1. lautite (CuAsS): LDA (remark: doubtful: it includes the strain energy of another functional's geometry) formation energy -0.18 eV per atom [experiment: formation enthalpy = -64.11 kJ/mol (298 K, EMF with Cu+ solid electrolyte)]
2. ordered Ti$_{0.5}$Zr$_{0.5}$C (#123): PET-OMAD-S (machine-learned potential) volume 11.4 Å³ per atom
3. Ca$_{4}$Hf$_{3}$ZrS$_{12}$ (#6): PBEsol mean electron effective mass 0.47 electron masses
4. ordered Ga$_{0.5}$Al$_{1.5}$O$_{3}$ (#148), (11$\bar{2}$0) face, slab thickness = 9.7 Å: PBEsol computed smallest direct gap 3.130 eV [experiment: Ga0.5Al1.5O3 (alloy, R-3c): band gap = 7.88 eV (film, XPS energy-loss onset)]